In the lab, GeO2 (P42/mnm) shows a formation enthalpy of -2.004 eV/atom (298.15 K). At the PBE+D3(BJ) level, rutile GeO2 (remark: doubtful: it includes the strain energy of another functional's geometry) shows a heat of formation of -1.70 eV/atom.